Ta3TiB4 in Pm-3m, on the lattice of Ta3TiC4
functional: PBE+rVV10L
density of states within about 0.2 eV of the Fermi energy: 0.215 states/eV per atom

In3Al2As2Sb3 in R3m
functional: PBE
a: 4.444 angstrom
lattice constant c: 54.54 angstrom
volumetric mass density: 4.880 g cm⁻³
average nearest-neighbor distance: 2.666 angstrom
shortest Al–neighbor distance in the first coordination shell: 2.481 angstrom
maximum first-shell bond length around aluminum: 2.710 angstrom

CuAlW2O8 in P2
functional: PBEsol
remark: doubtful
CBM effective mass: 2.02 m0

ordered Zr0.5Hf0.5O2 in I-4m2
functional: MACE-MPA-0 (machine-learned potential)
c44: 19.99 GPa
Voigt-Reuss-Hill Poisson ratio ν_VRH: 0.390
longitudinal sound velocity v_l (polycrystalline): 5.772 km/s
polycrystalline shear wave velocity: 2.453 km/s
Debye temperature Θ_D from the average sound velocity: 337.5 K

HfZrB2 in P4/mmm
functional: SevenNet-0 (machine-learned potential)
V/N: 14.5 Å³ per atom

HfSSe in P3m1, +1.5% uniaxial strain along [0001]
functional: PBE0@PBE
calculated band-gap energy: 1.95 eV

LiH in Fm-3m, -0.8% uniaxial strain along [111]
functional: PBEsol+D3(BJ)
calculated band-gap energy: 2.65 eV

ZrCd2 in I4/mmm, -3% biaxial strain in the (001) plane
functional: PBEsol
a: 3.024 angstrom
lattice constant c: 13.16 angstrom
volumetric mass density: 8.720 g cm⁻³
average nearest-neighbor distance: 3.024 angstrom
shortest Zr–neighbor distance in the first coordination shell: 3.024 angstrom
maximum first-shell bond length around zirconium: 3.077 angstrom

SiZrO4 in P-4m2
functional: PBE
remark: doubtful: it includes the strain energy of another functional's geometry
ΔE_f: -2.52 eV per atom
observed: SiZrO4 (I41/amd): formation enthalpy = -2035 kJ/mol (powder, 298 K, oxide melt solution calorimetry)

HfTi2CN2 in P3m1
functional: PET-OMAD-S (machine-learned potential)
c44: 191.0 GPa
Voigt-Reuss-Hill Poisson ratio ν_VRH: 0.226
longitudinal sound velocity v_l (polycrystalline): 7.466 km/s
polycrystalline shear wave velocity: 4.442 km/s
Debye temperature Θ_D from the average sound velocity: 674.1 K

ordered InGa0.5Al0.5O3 in Cm, -0.5% biaxial strain in the (100) plane
functional: PBE+D3(BJ)
calculated direct band gap: 1.730 eV

CoNi3Si4 in R3
functional: r2SCAN
remark: doubtful: it includes the strain energy of another functional's geometry
ΔE_f: -0.42 eV per atom

defect chalcopyrite HgIn2Te4
functional: r2SCAN
calculated direct band gap: 0.948 eV
observed: band gap = 0.86 eV

hexagonal NiS, +1% uniaxial strain along [1-100]
functional: PBEsol
density of states within about 0.2 eV of the Fermi energy: 0.620 states/eV per atom
strain energy: 0.281 meV/atom
axial stress under uniaxial loading (tensile positive): 0.791 GPa

Sr2InTaO6 in P4/mmm
functional: PBE
calculated direct band gap: 2.372 eV
observed: Sr2InTaO6 (P21/c): band gap = 3.84 eV (powder, diffuse reflectance)

La2NF2Br in P-6m2
functional: LDA
volumetric mass density: 5.709 g cm⁻³
average nearest-neighbor distance: 2.493 angstrom
a: 4.128 angstrom
lattice constant c: 16.16 angstrom
d_avg (La site to first-shell neighbours): 2.408 angstrom

Ti2MnFe in P4/mmm
functional: MACE-MPA-0 (machine-learned potential)
incompressibility: 178 GPa

Si11C in Pm, -1% biaxial strain in the (001) plane
functional: MACE-MPA-0 (machine-learned potential)
strain energy: 2.004 meV/atom
average in-plane normal stress (+ tensile, − compressive): -1.743 GPa

MoSi2C3 in P3m1, +0.5% biaxial strain in the (0001) plane
functional: PBEsol
lattice strain Δd/d_0 of the (0001) planes: -0.229 %

4H-SiC, +1.5% biaxial strain in the (0001) plane
functional: AM05
calculated direct band gap: 3.251 eV
observed: unstrained SiC (3C, F-43m): smallest direct gap = 6.0 eV (298 K)

ordered RbCdCl1.5I1.5 in P-4m2
functional: PBE
volumetric mass density: 3.998 g cm⁻³
average nearest-neighbor distance: 3.004 angstrom
a: 5.655 angstrom
lattice constant c: 11.46 angstrom
mean bond length between the Rb site and its 12 nearest neighbours: 4.020 angstrom

CaFeH3 in Pm-3m
functional: PBE
remark: without LO-TO splitting
highest Γ-point phonon frequency: 1349 cm⁻¹

LaLuIn2O6 in R32
functional: MACE-MPA-0 (machine-learned potential)
remark: without LO-TO splitting
highest Γ-point phonon frequency: 611 cm⁻¹

beta-Si3N4 in P63/m, at 3 GPa
functional: GFN1-xTB (tight binding)
V/N: 11.2 Å³ per atom
observed: Si3N4 (P63/m) at ambient pressure: volume = 10.39 Å³/atom (200 K, diffraction)